{"compound": "PtGe2", "space_group": "Pnnm", "method": "r2SCAN", "cell volume per atom [Å3/atom]": 17.8, "expt.": "volume 17.39 Å³/atom (diffraction)"}
{"compound": "La2CuFeO6", "space_group": "Fm-3m", "method": "r²SCAN+U", "cell volume per atom [Å3/atom]": 11.6}
{"compound": "RbTaB6O12", "space_group": "P213", "method": "r²SCAN+rVV10", "cell volume per atom [Å3/atom]": 13.0}
{"compound": "CsCaHCl2", "space_group": "P4/mmm", "method": "r²SCAN+rVV10", "cell volume per atom [Å3/atom]": 26.8}